PBEsol run on Ag2PdSn [F-43m], in the unit cell of Ag2NiSn finished: DOS within ~0.2 eV of EF = 0.307 states/eV per atom, average Fermi velocity = 10.86 10⁵ m/s
PBE+D3(BJ) run on GaAlNAs [Pmm2] finished: average volume per atom = 16 Å³/atom
PBE+D3(BJ) run on ordered WNbSe3.5Te0.5 [Pm], (001) biaxial strain, ε∥ = +3%, ε⊥ = 0 finished: DOS within ~0.4 eV of EF = 0.463 states/eV per atom, strain energy per atom = 21.89 meV/atom, avg. in-plane stress (+ = tension) = 5.320 GPa
PET-OMat-S (machine-learned potential) run on MnFe7 [P2/m], +2% biaxial strain in the (001) plane finished: average volume per atom = 12 Å³/atom
HSE03 run on ZrVS4 [P-6m2], -1% biaxial strain in the (0001) plane finished: calculated E_gap = 0.0 eV
PBE run on MnRuCo2Pt2Ni2 [P4/mmm] finished: average volume per atom = 13 Å³/atom
PBE run on Fe5GeSi2 [Pbam] finished: lattice parameter a = 4.877 Å, b = 9.518 Å, unit-cell parameter c = 3.865 Å
PBE+SOC run on Ta2CTe2, sheet finished: DOS within ~0.2 eV of EF = 0.210 states/eV per atom
rSCAN run on HfW2TiO8 [Pm], -3% uniaxial strain along [010] finished: DOS within ~0.4 eV of EF = 0.327 states/eV per atom
GW (G0W0 from PBE) run on cassiterite (tin(IV) oxide), (001) biaxial strain, ε∥ = +2%, ε⊥ = 0 finished: calculated lowest direct band-gap energy E_dir = 1.347 eV; vs experimental value: unstrained SnO2 (P42/mnm): band gap = 3.6 eV (bulk)
LDA run on AlVAs2I2 [Amm2], uniaxial [100] strain of +1.5% finished: net magnetic moment μ = 0.0 μB per atom
GW (G0W0 from PBE) run on Ga2GeSiO7 [Cm], on the lattice of In2GeSiO7 finished: calculated E_gap = 3.4 eV
PBEsol run on La2NiTiO6 [P4/mmm], in the unit cell of La2NiHfO6 finished: DOS within ~0.2 eV of EF = 0.200 states/eV per atom, spin polarization ratio near the Fermi energy = 6.05 %, max. atomic spin moment ms = 0.474 μB; vs experimental value: unstrained La2NiTiO6 (P21/c): ordered moment = 2.05 μB (for Ni, 1.5 K, neutron powder diffraction)
PBE+D3(BJ) run on gallium monosulfide (GaS) [Fm-3m] finished: ΔHf = -0.6 eV/atom; vs experimental value: GaS (P63/mmc): formation enthalpy = -46.4 kcal/mol (298 K, combustion calorimetry)
PET-OMat-S+D3(BJ) (machine-learned potential) run on HfPtSe4 [P2/m], -3% biaxial strain in the (100) plane finished: strain energy per atom = 13.67 meV/atom, avg. in-plane stress (+ = tension) = -3.173 GPa
PBE run on ordered Cs0.5K0.5I [P-3m1] (remark: without LO-TO splitting) finished: maximum zone-center phonon frequency (no LO-TO splitting) = 105 cm⁻¹